(40-1) BaLaNi4In4 surface [P2/m, No. 10], spin-unpolarized
functional: DFT-PBEsol
work function φ: 3.67 eV

NaCl-type ThC
functional: DFT-PBEsol
volume per atom: 18.6 Å^3/atom

Ta2B [P-3m1, No. 164]
functional: DFT-r2SCAN
volume per atom: 14.5 Å^3/atom
experiment: Ta2B (I4/mcm): volume = 13.56 Å³/atom (diffraction)

TiO2 [P2_1/m, No. 11]
functional: DFT-r2SCAN
ρ_calc: 3.81 g/cm^3
energy relative to competing phases: 94 meV/atom
E_coh: 6.69 eV atom⁻¹
experiment: TiO2 (orthorhombic): density = 4170 kg/m³ (293 K); TiO2 (phase not stated): cohesive energy = 435 kcal/mol, or 6.29 eV per atom

Hf2Ta4Os2Rh5Sb5Te2 [C2, No. 5], He in an interstitial position
functional: DFT-r2SCAN
He-induced change in net cell magnetic moment (one atom added): 0.00 μB

CaCdSi2P4 [Pc]
functional: DFT-HSE06
calculated energy band gap: 2.02 eV

(110) K2CdZnP2 surface [Pmmn, No. 59]
functional: DFT-r2SCAN
surface energy: 0.53 J/m^2

(301) Ti3Os5Ge2 surface [P4/mbm, No. 127]
functional: DFT-r2SCAN
work function φ: 4.46 eV